{"formula": "C6H8P8S8", "sg": "C2/m", "case": "at 3 GPa", "xc": "r2SCAN+D3(BJ)", "density of states within about 0.4 eV of the Fermi level [states/eV per atom]": 0.163}
{"formula": "AuSn₃Nb₈C₄", "sg": "Imm2, #44", "case": "pressure: 1.5 GPa", "xc": "PET-OMAD-S (machine-learned potential)", "volume [Å³ per atom]": 15.2}
{"formula": "Cd₃MgTeSe₃", "sg": "R3m, #160", "xc": "DFT (PBEsol)", "volume [Å³ per atom]": 29.2}
{"formula": "Ga₂Co₅Fe", "sg": "I4/mmm, #139", "case": "+2% [100] uniaxial strain, lateral dimensions fixed", "xc": "DFT (PBEsol)", "mean distance to the nearest neighbour [Å]": 2.433, "shortest distance from Co to its first shell of neighbours [Å]": 2.417, "longest distance from Co to its first shell of neighbours [Å]": 2.946}
{"formula": "PbGeP2", "sg": "I-42d", "xc": "PET-OMat-S (machine-learned potential)", "volume [Å³ per atom]": 24.8}
{"formula": "Ba2In2O5", "sg": "Ima2", "case": "+1% uniaxial strain along [010]", "xc": "r2SCAN+D3(BJ)", "remark": "doubtful", "hole mass (harmonic mean over directions) [m_e]": 0.739}
{"formula": "PdNi₂Co₄Fe", "sg": "Pm, #6", "xc": "SevenNet-0 (machine-learned potential)", "formation energy [eV per atom]": 0.02}
{"formula": "VNbK₂S₄", "sg": "P6̄m2, #187", "xc": "DFT-LDA", "shear modulus (Hill average) [GPa]": 54.62, "Young's modulus (Hill average) [GPa]": 134.8, "elastic constant C11 [GPa]": 154.0, "elastic constant C12 [GPa]": 53.64, "elastic constant C13 [GPa]": 39.81}
{"formula": "CuPd₃Mg₄", "sg": "Pmmm, #47", "xc": "optPBE-vdW", "density of states within about 0.4 eV of the Fermi level [states/eV per atom]": 0.352}
{"formula": "MoTaSi₂C₄", "sg": "P3m1, #156", "xc": "SevenNet-0 (machine-learned potential)", "elastic constant C11 [GPa]": 268.1, "elastic constant C12 [GPa]": 139.9, "elastic constant C13 [GPa]": 182.3, "elastic constant C33 [GPa]": 329.1, "elastic constant C44 [GPa]": -37.63}
{"formula": "ScCdMgN", "sg": "P2₁/m, #11", "case": "Pm ordering, 56% unlike pairs", "xc": "HSE06 hybrid DFT", "calculated band gap [eV]": 0.00}
{"formula": "Ga2SeTe2", "sg": "Imm2", "case": "+1.5% uniaxial strain along [100]", "xc": "r2SCAN meta-GGA", "electron effective mass [electron masses]": 0.16}
{"formula": "Sb3Cl14Br", "sg": "I4/m", "xc": "DFT (PBEsol)", "electron effective mass [electron masses]": 0.28}
{"formula": "RuGe", "sg": "C2/m, #12", "case": "uniaxially strained by -1% along [001]", "xc": "DFT (PBEsol)", "volume [Å³ per atom]": 15.0}
{"formula": "Ca₂H₃Br", "sg": "P3̄m1, #164", "case": "uniaxially strained by +1.6% along [0001]", "xc": "HSE06 hybrid DFT", "lattice constant a [Å]": 3.898, "lattice constant c [Å]": 6.990, "density [g/cm³]": 2.944, "mean distance to the nearest neighbour [Å]": 2.448, "shortest distance from H to its first shell of neighbours [Å]": 2.265, "longest distance from H to its first shell of neighbours [Å]": 2.592, "lab value": "unstrained Ca2H3Br (P-3m1): a = 3.914, c = 6.97 Å (cell quoted from ICSD entry 420928)"}
{"formula": "SiTe₂ (silicon ditelluride)", "sg": "I4̄2d, #122", "case": "pressure: 6 GPa", "xc": "DFT-LDA", "density of states within about 0.2 eV of the Fermi level [states/eV per atom]": 0.048}